## MoTiNb2N4 (P-3m1), 2/2 superlattice
MACE-MPA-0 (machine-learned potential) results
cell volume per atom: 10 Å³ per atom

## GaSe, free-standing 2D crystal, bilayer, 180° twist, Se above a hollow site
DFT (r2SCAN) results
valence band maximum below the vacuum level: 5.7 eV

## Mg2SeS (P4/nmm), 2 + 2 superlattice
DFT (r2SCAN) results
cell volume per atom: 19 Å³ per atom

## ScSbSe2Te, free-standing 2D crystal
PBE+D3(BJ) results
unit-cell edge length a: 3.984 angstrom
average nearest-neighbor distance ⟨dNN⟩: 2.800 angstrom
thickness between the outermost atoms: 6.767 angstrom

## MoTiC (P3m1)
DFT (LDA) results
computed band gap: 0.0 eV

## WSSe, free-standing 2D crystal, bilayer, parallel stacking, S above a hollow site
DFT (PBE) results
remark: doubtful
E_vac − E_CBM: 3.2 eV

## ordered In0.5Al0.5As0.5Sb0.5 (Pmm2)
DFT (PBEsol) results
cell volume per atom: 28 Å³ per atom

## SnZrSi4C2Ge4 (Pmm2), 2/2 superlattice
SevenNet-0 (machine-learned potential) results
heat of formation: 0.2 eV per atom

## WTaSe2S2 (P-6m2), 2/2 superlattice
DFT (LDA) results
remark: doubtful
density of states within about 0.4 eV of the Fermi energy: 0.384 states/eV per atom

## Zr2CN (P4/nmm)
DFT (r2SCAN) results
density of states within about 0.4 eV of the Fermi energy: 0.211 states/eV per atom

## ZnAgCo2 (C2/m)
DFT (PBE) results
net magnetic moment μ: 0.8 μ_B/atom

## MoZnBa2O6 (Fm-3m)
DFT (PBEsol) results
remark: doubtful: it includes the strain energy of another functional's geometry
heat of formation: -2.4 eV per atom

## ordered TiTa0.5Nb0.5SiGe (Pmm2), 2/2 superlattice
DFT (PBE) results
heat of formation: -0.3 eV per atom

## PdPtTe2S2 (Pm)
DFT (r2SCAN) results
density of states within about 0.4 eV of the Fermi energy: 0.316 states/eV per atom

## HfZrBr3Cl3 (P31m), 1 + 1 superlattice
PBE+D3(BJ) results
remark: doubtful
density of states within about 0.4 eV of the Fermi energy: 0.308 states/eV per atom

## ordered Ge0.25Si0.75 (P3m1)
hybrid DFT (HSE06) results
computed band gap: 1.0 eV

## AlPS2Se2 (P-4)
r2SCAN+D3(BJ) results
remark: doubtful: it includes the strain energy of another functional's geometry
heat of formation: -0.6 eV per atom

## ordered HgSe0.5Te0.25S0.25 (P3m1), 1/1 superlattice
DFT (PBE) results
cell volume per atom: 31 Å³ per atom

## SbAsS2I2 (Pmc2_1), 4/4 superlattice
PBE+D3(BJ) results
cell volume per atom: 28 Å³ per atom

## ordered Rb0.25Na0.25Li0.5Se (P-3m1), 2/2 superlattice
PBE+D3(BJ) results
remark: doubtful: it includes the strain energy of another functional's geometry
heat of formation: -0.7 eV per atom

## ordered ZnSe0.5Te0.25S0.25 (Pm), 1/1 superlattice
WC results
hole effective mass (harmonic mean over directions): 0.259 m0

## SnTeSe (C2/m)
PBE+D3(BJ) results
heat of formation: -0.2 eV per atom

## ordered Li3OBr0.5Cl0.5 (P4/mmm), 1/1 superlattice
DFT (PBEsol) results
bulk elastic modulus: 55 GPa

## 4H-ZnS (P6_3mc)
Stillinger-Weber (force field) results
cell volume per atom: 20 Å³ per atom
measured: volume = 19.81 Å³/atom (4-layer polytype, diffraction)